Simulation summary

Crystal; Space group; System; Functional; Remark; Result; experimental value
Ga4Al3As7; R3; at 4 GPa; DFT-r2SCAN; -; volume 21.7 Å³/atom; -
ordered In0.5Al0.5Te; Cm; -; LAK; doubtful: it includes the strain energy of another functional's geometry; formation energy -0.42 eV/atom; -
Cr3Fe; P63/mmc; -; DFT-r2SCAN; -; density of states within about 0.2 eV of the Fermi level 1.874 states/eV per atom; -
Ga4Bi3Sb; I4mm; -; DFT-HSE06; -; computed band gap 0.00 eV; -
U2Pt2In; P4/mbm; -; DFT (LDA); not the ground state; "density of states within about 0.2 eV of the Fermi level 2.844 states/eV per atom; spin polarisation near the Fermi level 68.03 %; largest spin moment on one atom 1.417 μB"; -
Ag2CuAl4; R-3m; on the lattice of Ni2CuAl4; HLE17; -; computed band gap 0.00 eV; -
CoCu4; P42/m; -; MACE-MPA-0 (machine-learned potential); -; "shear modulus (Hill average) 54.15 GPa; Young's modulus (Hill average) 143.5 GPa; elastic constant C11 195.1 GPa; elastic constant C12 96.78 GPa; elastic constant C13 116.6 GPa; elastic constant C33 178.2 GPa"; -
ordered PbMg3Se2Te1.5S0.5; Fmm2; -3% biaxial strain in the (001) plane; MS0; -; computed smallest direct gap 1.695 eV; -
YGe; P63/mmc; started as NiAs type; PET-OMAD-S (machine-learned potential); -; formation energy -0.58 eV/atom; -
CrFe4Rh; F-43m; +0.75% biaxial strain in the (001) plane; DFT-PBEsol; doubtful; "density 9.026 g/cm³; mean distance to the nearest neighbour 2.429 Å; shortest distance from Cr to its first shell of neighbours 2.689 Å; longest distance from Cr to its first shell of neighbours 2.827 Å; strain normal to the (001) plane -0.561 %"; -
Y2TiIr3; P4/mmm; -; LAK; -; volume 18.8 Å³/atom; -
ordered Ba0.75Sr0.25PdTe; C2; -; revM11; -; computed smallest direct gap 5.096 eV; -
Na2SeO4; Cmcm; +1.5% uniaxial strain along [010], other dimensions held; DFT (LDA); -; mean electron effective mass 0.52 m_e; -
ZnAlPSe; R3m; -; DFT-PBEsol; without LO-TO splitting; highest zone-center phonon frequency 434 cm-1; -
ordered K0.5Rb0.5UO3; Fm-3m; +3% uniaxial strain along [111], other dimensions held; DFT-PBEsol; -; "mean distance to the nearest neighbour 2.344 Å; shortest distance from Rb to its first shell of neighbours 3.038 Å; longest distance from Rb to its first shell of neighbours 3.099 Å"; -
MgInAlSe4; I-4; -; DFT-PBEsol; doubtful; hole mass (harmonic mean over directions) 1.319 m_e; -
Tl4AsP3S8Se8; C2; -; DFT-PBEsol; -; formation energy -0.11 eV/atom; -
BaGe7P10; P1; on the lattice of BaSi7P10; DFT-r2SCAN; -; "mean distance to the nearest neighbour 2.349 Å; mean distance from the Ge site to its 4 nearest neighbours 2.310 Å"; -
Ti4TaAl5; P4/mmm; -0.8% biaxial strain in the (001) plane; DFT-PBEsol; -; volume 15.8 Å³/atom; -
Cs2AgAuCl5F; Fmm2; -; revTPSS; -; computed smallest direct gap 1.278 eV; -
ordered Sn0.1Ge0.1Si0.8; Imm2; +2% uniaxial strain along [001]; DFT-HSE06; -; "longest distance from Ge to its first shell of neighbours 2.415 Å; mean transverse strain -0.520 %"; -
ThFe2Si2; I4/mmm; -1.2% uniaxial strain along [100]; DFT-r2SCAN; -; "lattice constant c 9.598 Å; density 8.577 g/cm³; mean distance to the nearest neighbour 2.429 Å; shortest distance from Fe to its first shell of neighbours 2.260 Å; longest distance from Fe to its first shell of neighbours 2.274 Å; mean transverse strain 0.378 %"; unstrained ThFe2Si2 (I4/mmm): a = 4.038, c = 9.82 Å (diffraction)
Ta2NbW5; Cmmm; -; MS2; doubtful: it includes the strain energy of another functional's geometry; energy relative to the I4/mmm order 6.530 meV/atom; -
AsSb2S4; R-3m; -; r²SCAN+rVV10; -; density of states within about 0.2 eV of the Fermi level 0.337 states/eV per atom; -